Calculated properties

crystal	symmetry	case	theory	average volume per atom [Å³/atom]	measured
ordered Zn0.75Cd0.25F2	Pm-3m	-	DFT (PBE)	11.6	-
GaBP2	P-4m2	-	DFT (PBE)	16.1	-
EuIrGe3	I4mm	-	DFT (PBEsol)	19.3	-
delta-AuSn	-	-	PET-OMat-S (machine-learned potential)	23.9	volume = 22.35 Å³/atom (diffraction)
Hg3SSeTe	P3m1	-	r2SCAN meta-GGA	30.5	-
alpha-zirconium nitride iodide	Pmmn	-	MACE-MPA-0+D3(BJ) (machine-learned potential)	23.8	-
TaNb3CP3	R3m	-	DFT (PBE)	15.0	-
BaSrZr2O6	P4/mmm	at a pressure of 6 GPa	DFT-LDA	13.7	-
zinc germanium nitride	P-6m2	-	r²SCAN+D3(BJ)-ATM	12.7	ZnGeN2 (Pna21): volume = 11.40 Å³/atom (diffraction)
La2TaNbO8	P2	-	r2SCAN meta-GGA	13.8	-
Sn3SiC4	P-43m	-	PET-OMat-S (machine-learned potential)	14.7	-
Sc5In2N7	C2/m	C2/m-ordered, unlike-pair fraction 48%	r2SCAN meta-GGA	11.7	-